rMS-RPBEl run on RuW4Ta (space group P-3m1) finished: formation enthalpy = 0.0 eV/atom
TASK run on InNaCs2I4 (space group P2/m), +1% (001) biaxial strain finished: calculated direct gap Eg,dir = 4.458 eV
HSE06 run on GaLiCs2Cl6 (space group Fm-3m), under 1 GPa finished: calculated direct gap Eg,dir = 4.084 eV
HSE06 run on Ga4InP5 (space group R3m) finished: calculated direct gap Eg,dir = 2.010 eV
HISS run on InAgSc (space group Pm) finished: calculated band gap = 0.0 eV
PBEsol run on GaMn (space group Cmcm), +3.6% shear deformation between [100] and [010] (remark: without LO-TO splitting) finished: highest phonon wavenumber at q = 0 (without LO–TO splitting) = 295 cm⁻¹
WC run on CaSr2Te3 (space group P-3m1) finished: volume per atom = 34 A^3/atom
AM05 run on AuSn (space group P6/mmm) finished: volume per atom = 24 A^3/atom; vs experiment: AuSn (P63/mmc): volume = 22.35 Å³/atom (diffraction)